Crystal, Space group, Case, Method, Remark, Result, experiment
ZrSiO4, P21, -, optB86b-vdW, -, calculated band gap 4.51 eV, ZrSiO4 (amorphous): band gap = 6.0 eV
FePdCo, P3̄m1, -, DFT-PBEsol, -, formation energy 0.08 eV per atom, -
GeSi₂N₄, I4̄2d, -, GFN1-xTB (tight binding), -, calculated smallest direct gap 3.682 eV, -
Ti₈CN₇, Cmmm, -, PW91, -, calculated band gap 0.00 eV, -
Ni₂PdCo, Pmm2, under biaxial strain of -2.4% in the (010) plane, PET-OMat-S (machine-learned potential), -, volume 11.7 Å³ per atom, -
MoW₃Ge₃Si₅, Cm, "ε_[001] = -0.8%, uniaxial", DFT-PBE, -, volume 14.2 Å³ per atom, -
Ga₂Sc₂YN₅, R3̄m, at the lattice parameters of YSc₂In₂N₅, hybrid DFT (HSE06), -, calculated band gap 2.16 eV, -
Zn₂Cd₂TeSe₃, Fmm2, -, DFT-PBEsol, -, calculated band gap 0.48 eV, -
TiHf₂O₆, P3̄m1, at a pressure of 20 GPa, DFT-PBEsol, -, change in volume -6.412 %, -
ordered Hf₀.₇₅Zr₀.₂₅O₂, Amm2, under biaxial strain of +0.8% in the (001) plane, MACE-MPA-0+D3(BJ) (machine-learned potential), -, volume 11.3 Å³ per atom, -
ordered MoS₁.₅Se₀.₅, P3m1, "-3% [0001] uniaxial strain, lateral dimensions fixed", GW (G₀W₀@PBE), doubtful, calculated band gap 0.86 eV, "MoS1.5Se0.5 (alloy, P63/mmc): optical gap = 1.79 eV (1 layer, photoluminescence)"
ordered Ga₀.₅Al₀.₅Sb, P3m1, "ε_[112̄0] = +1.5%, uniaxial", DFT-PBEsol, doubtful: the gap is so narrow that the bands may be inverted, electron effective mass 0.04 electron masses, -
NiCoFe₃, R3m, -, DFT-PBEsol, -, formation energy 0.07 eV per atom, -
osbornite (TiN), -, "ε_[001] = +2%, uniaxial", DFT-PBE, -, density of states at the Fermi level 0.419 states/eV per atom; mean Fermi velocity 7.156 10⁵ m/s, -
chalcopyrite ZnGeP₂, I4̄2d, "+1.5% [001] uniaxial strain, lateral dimensions fixed", r²SCAN+D3(BJ), -, hole mass (harmonic mean over directions) 0.209 m_e, "unstrained ZnGeP2 (chalcopyrite, I-42d): hole mass = 0.5 m_e"
AgWK₂Br₆, Fm3̄m, -, DFT-PBEsol, -, lattice constant a 10.57 Å; density 4.778 g/cm³; mean distance to the nearest neighbour 2.801 Å, -